Calculated properties

compound, space group, case, functional, remark, ω_max(Γ) [cm⁻¹], experimental value
Al4TeSe2S, "P3m1, No. 156", -, r2SCAN+D3(BJ), without LO-TO splitting, 466, -
cubic K2SiF6, Fm-3m, +3% uniaxial strain along [111], DFT (PBEsol), without LO-TO splitting, 718, "unstrained K2SiF6 (Fm-3m): highest zone-centre phonon 740 cm⁻¹ (powder, infrared absorption in Nujol mull)"
In2GaAlSb4, Pmm2, -, PET-MAD-S 1.6+D3(BJ) (machine-learned potential), without LO-TO splitting, 307, -
trigonal Te, P3221, -4.5% uniaxial strain along [1-100], r2SCAN+rVV10, without LO-TO splitting, 136, unstrained Te (P3221): highest zone-centre phonon 141 cm⁻¹ (Raman at room temperature)
ordered MgS0.5Se0.5, "R-3m, No. 166", -, PET-MAD-S 1.6 (machine-learned potential), without LO-TO splitting, 349, -
ordered W0.375Mo0.625N, "Cm, No. 8", -, PET-OMAD-S (machine-learned potential), without LO-TO splitting, 645, -
CuAl, "P4/mmm, No. 123", -2.25% [110] uniaxial strain, EAM (force field), doubtful: it relaxed to a cell whose proportions differ from the given one's by over 8%; without LO-TO splitting, 320, -
HgSr3, "Fm-3m, No. 225", lattice parameters set to Sr3In values, PW91, without LO-TO splitting, 114, -
Au2Na2TeSe, "P4mm, No. 99", under 0.5 GPa, r2SCAN meta-GGA, without LO-TO splitting, 173, -
rock-salt TaC, "Fm-3m, No. 225", under 2.5 GPa, PET-OMAD-S (machine-learned potential), without LO-TO splitting, 572, -
GaInO3, "R-3, No. 148", ε_biax = -1% in the (0001) plane, DFT (PBE), without LO-TO splitting, 622, -
La2ZnP2Te, "P-6m2, No. 187", "(0001) in-plane biaxial strain of +1.5%, no out-of-plane cell relaxation", PET-MAD-S 1.6 (machine-learned potential), without LO-TO splitting, 409, -
TaTe2, -, sheet, r2SCAN meta-GGA, without LO-TO splitting, 208, -
InAsO4, "Cmmm, No. 65", -, MACE-MPA-0 (machine-learned potential), without LO-TO splitting, 731, -
HfSiTe, -, "sheet, in-plane ε_xx = ε_yy = +2%", r2SCAN meta-GGA, without LO-TO splitting, 327, -
AlPbS2F, "P4/mmm, No. 123", strained +6.75% in shear between [001] and [100], PET-MAD-S 1.6 (machine-learned potential), without LO-TO splitting, 437, -